Calculated properties

formula	space group	case	functional	remark	result	lab value
A15 Nb3Si	Pm-3n	-1.5% biaxial strain in the (001) plane	DFT (LDA)	-	density of states within about 0.2 eV of the Fermi energy 1.204 states/eV per atom	-
CoPtNi3Al3	Amm2	+1.5% biaxial strain in the (010) plane, other dimensions held	DFT-PBEsol	-	density of states within about 0.2 eV of the Fermi energy 0.655 states/eV per atom; E(ε) − E(0) 7.326 meV/atom; direction-averaged in-plane stress σ_ip (positive for tension) 6.287 GPa	-
Nb2NiPt	P2/m	-	DFT (LDA)	-	density of states within about 0.2 eV of the Fermi energy 0.977 states/eV per atom	-
CaCu4In	F-43m	+3% biaxial strain in the (110) plane	WC	-	density of states within about 0.2 eV of the Fermi energy 0.471 states/eV per atom	-
ordered Hf0.5Ti0.5IrCoGa	P-4m2	on the lattice of HfMnIr2Co2Ga2	DFT-r2SCAN	-	density of states within about 0.2 eV of the Fermi energy 0.273 states/eV per atom; spin polarization ratio near the Fermi energy 92.74 %; maximum local spin moment 1.252 μ_B; orbital magnetic moment μ_L of the most magnetic species 0.016 μ_B	-
hexagonal Ni3Sn	-	at 2 GPa	DFT-r2SCAN	-	density of states within about 0.2 eV of the Fermi energy 0.560 states/eV per atom	-
HfAg	P4/nmm	+1.5% shear strain between [100] and [001]	DFT-PBEsol	-	density of states within about 0.2 eV of the Fermi energy 0.524 states/eV per atom; average band velocity magnitude at E_F 4.989 10⁵ m/s; E(ε) − E(0) 1.135 meV/atom; τ_shear 1.284 GPa	-
Ba2NiPtRu2Ge4	P-4m2	+0.75% biaxial strain in the (001) plane	DFT-r2SCAN	-	density of states within about 0.2 eV of the Fermi energy 0.341 states/eV per atom; direction-averaged in-plane stress σ_ip (positive for tension) 0.949 GPa	-
Zr2Mo2CN3	Imm2	-	DFT-HSE06	-	density of states within about 0.2 eV of the Fermi energy 0.261 states/eV per atom	-
TaMo2Si2C5	P3m1	-	LDA (VWN)	-	density of states within about 0.2 eV of the Fermi energy 0.576 states/eV per atom	-
beta-brass (CuZn)	Pm-3m	-	DFT-r2SCAN	-	density of states within about 0.2 eV of the Fermi energy 0.235 states/eV per atom; average band velocity magnitude at E_F 14.05 10⁵ m/s	-
PtB	I4_1/amd	-	DFT-r2SCAN	-	density of states within about 0.2 eV of the Fermi energy 0.442 states/eV per atom	-
CaPt2GaSi	P4/nmm	-	SCAN	-	density of states within about 0.2 eV of the Fermi energy 0.516 states/eV per atom	-
FeGeOS	P4/nmm	-	LDA (VWN)	-	density of states within about 0.2 eV of the Fermi energy 0.722 states/eV per atom; spin polarization ratio near the Fermi energy -46.66 %; maximum local spin moment 3.071 μ_B	-
Ti3NiS6	R-3	+1.6% biaxial strain in the (0001) plane, other dimensions held	AM05	-	density of states within about 0.2 eV of the Fermi energy 0.362 states/eV per atom; E(ε) − E(0) 5.238 meV/atom; direction-averaged in-plane stress σ_ip (positive for tension) 2.966 GPa	-
Ni4In2Sn	R-3m	-	DFT-PBEsol	-	density of states within about 0.2 eV of the Fermi energy 0.849 states/eV per atom	-
IrCuHgGa	I-4m2	-	v2-sregTM	-	density of states within about 0.2 eV of the Fermi energy 0.371 states/eV per atom; average band velocity magnitude at E_F 6.446 10⁵ m/s	-
PtNi	P2_13	-	DFT-PBEsol	-	density of states within about 0.2 eV of the Fermi energy 1.482 states/eV per atom; spin polarization ratio near the Fermi energy -63.36 %; maximum local spin moment 0.769 μ_B	Ni0.5Pt0.5 (alloy, Fm-3m): ordered moment 0.28 μB (for Ni, magnetic diffuse neutron scattering)
Au3Sn	Pmmn	-	DFT-PBEsol	-	density of states within about 0.2 eV of the Fermi energy 0.258 states/eV per atom	-
Zr2GaSe4	P2/m	-	MGGAC	-	density of states within about 0.2 eV of the Fermi energy 0.375 states/eV per atom	-
V6IrCo	I4/mmm	-	DFT (LDA)	-	density of states within about 0.2 eV of the Fermi energy 1.081 states/eV per atom; maximum local spin moment 0.006 μ_B	-
Mn2Fe3Co2	Cm	-	DFT-r2SCAN	-	density of states within about 0.2 eV of the Fermi energy 0.545 states/eV per atom; spin polarization ratio near the Fermi energy -48.16 %; maximum local spin moment 3.516 μ_B	-
IrCoCu2Al6	P3m1	-	DFT-r2SCAN	-	density of states within about 0.2 eV of the Fermi energy 0.232 states/eV per atom	-
Ta3C2	Cmcm	-	HISS	-	density of states within about 0.2 eV of the Fermi energy 0.309 states/eV per atom	-
V6RhGa	Pm-3	-2.25% biaxial strain in the (110) plane	DFT-r2SCAN	-	density of states within about 0.2 eV of the Fermi energy 0.955 states/eV per atom; E(ε) − E(0) 15.56 meV/atom; direction-averaged in-plane stress σ_ip (positive for tension) -8.438 GPa	-
PbHgS2	Amm2	at 4 GPa	rev-vdW-DF2	-	density of states within about 0.2 eV of the Fermi energy 0.242 states/eV per atom; average band velocity magnitude at E_F 4.909 10⁵ m/s	-
Ti3Nb3C4	P3m1	on the lattice of Ti3Cr3C4	mBEEF	-	density of states within about 0.2 eV of the Fermi energy 0.396 states/eV per atom	-
MnRhCoGe	F-43m	-1% uniaxial strain along [111]	DFT-HSE06	-	density of states within about 0.2 eV of the Fermi energy 0.246 states/eV per atom; spin polarization ratio near the Fermi energy 42.97 %; maximum local spin moment 3.848 μ_B	-
bunsenite (NiO)	-	-	DFT (LDA)	not the ground state	density of states within about 0.2 eV of the Fermi energy 0.895 states/eV per atom; average band velocity magnitude at E_F 4.254 10⁵ m/s; maximum local spin moment 0.000 μ_B	ordered moment 2 μB (rock salt, for Ni)
Zr2PtPd3Si4	P-4m2	-	DFT-r2SCAN	-	density of states within about 0.2 eV of the Fermi energy 0.399 states/eV per atom; Voigt–Reuss–Hill shear modulus 52.80 GPa; aggregate Young's modulus Y (VRH) 143.5 GPa; single-crystal elastic constant C11 243.6 GPa; single-crystal elastic constant C12 123.5 GPa; single-crystal elastic constant C13 138.7 GPa	-
Co3CuSn4	P3m1	-	r²SCAN+rVV10	doubtful	density of states within about 0.2 eV of the Fermi energy 0.649 states/eV per atom; spin polarization ratio near the Fermi energy -33.69 %	-
TaMn2AlB4	Pmmm	-	DFT (LDA)	-	density of states within about 0.2 eV of the Fermi energy 0.563 states/eV per atom; spin polarization ratio near the Fermi energy 37.09 %; maximum local spin moment 0.812 μ_B	-